HfZrS4 [P-3m1, no. 164] by LDA -> calculated min. direct gap 1.404 eV
Mg6ZnO7 [R-3m, no. 166] by LAK -> calculated min. direct gap 4.296 eV
BeZnSTe [Cm, no. 8] by r²SCAN -> calculated min. direct gap 2.244 eV
MgCd2ZnO4 [Pm], +2% uniaxial strain along [001] by GGA-PBE -> calculated min. direct gap 0.535 eV
ScInN2 [P4/mmm, no. 123], +3% strain applied along the [001] axis by GW (G0W0 from PBE) -> calculated min. direct gap 1.357 eV
Ge7Si3 [R3m, no. 160], ε_biax = -0.8% in the (10-10) plane by GFN1-xTB (tight binding) -> calculated min. direct gap 0.733 eV
Sc2GaAlO6 [P-6m2, no. 187] by HSE -> calculated min. direct gap 5.164 eV
zinc blende SiGe by RPBE -> calculated min. direct gap 1.188 eV
Cs2LiBiI6 [P4/mmm, no. 123] by LDA (remark: doubtful: the gap is so narrow that the bands may be crossed or inverted) -> calculated min. direct gap 0.086 eV
MgLaLuO4 [I4mm, no. 107] by HSE06@PBE -> calculated min. direct gap 4.870 eV
InAlPAs [Pmm2, no. 25], ε_biax = +1.5% in the (001) plane by HSE06@PBE -> calculated min. direct gap 1.780 eV
BaSrTiHfO6 [I-4, no. 82], (110) plane strained biaxially by +2%, remaining dimensions unchanged by HSE -> calculated min. direct gap 3.951 eV
cubic double perovskite barium magnesium tungstate by r²SCAN -> calculated min. direct gap 3.331 eV
AsB3O6 [C2], +2% uniaxial strain along [001] by GGA-PBEsol -> calculated min. direct gap 4.830 eV
2H-tin disulfide [P-3m1, no. 164], -2.4% strain applied along the [1-100] axis by r²SCAN -> calculated min. direct gap 2.180 eV; vs lab value: unstrained SnS2 (CdI2 type, P-3m1): smallest direct gap = 2.88 eV (single crystal, forbidden direct transitions, optical absorption)
hafnium titanate (HfTiO4) [C2/m, no. 12], ε_biax = +1.5% in the (001) plane by B3LYP+D3(BJ)-ATM -> calculated min. direct gap 5.270 eV
InGa3TeSe3 [P3m1], +1.5% biaxial strain in the (0001) plane by r2SCAN+rVV10 -> calculated min. direct gap 0.570 eV
Al3PAsSb [Imm2, no. 44] by HSE03 -> calculated min. direct gap 1.678 eV
cubic perovskite barium zirconate, +2% strain applied along the [111] axis by GW (G0W0 from PBE) -> calculated min. direct gap 4.765 eV; vs lab value: unstrained BaZrO3 (cubic perovskite, Pm-3m): smallest direct gap = 4.86 eV (UV-visible transmittance)
Pb3SnTi2O9 [Cmmm, no. 65] by GGA-PBE -> calculated min. direct gap 2.305 eV
Ga2InN3 [P-3m1, no. 164], -2% strain applied along the [11-20] axis by HSE06@PBE -> calculated min. direct gap 2.111 eV
Sc3BiO6 [R3, no. 146], +1% strain applied along the [0001] axis by HSE -> calculated min. direct gap 4.235 eV
YSc2AlN4 [I4/mmm, no. 139], at 6 GPa by r2SCAN+D3(BJ)-ATM -> calculated min. direct gap 0.711 eV
wurtzite zinc sulfide [P63mc, no. 186] by PBEsol0 -> calculated min. direct gap 4.004 eV; vs lab value: band gap = 3.91 eV (2H, 2 K, gap at Gamma)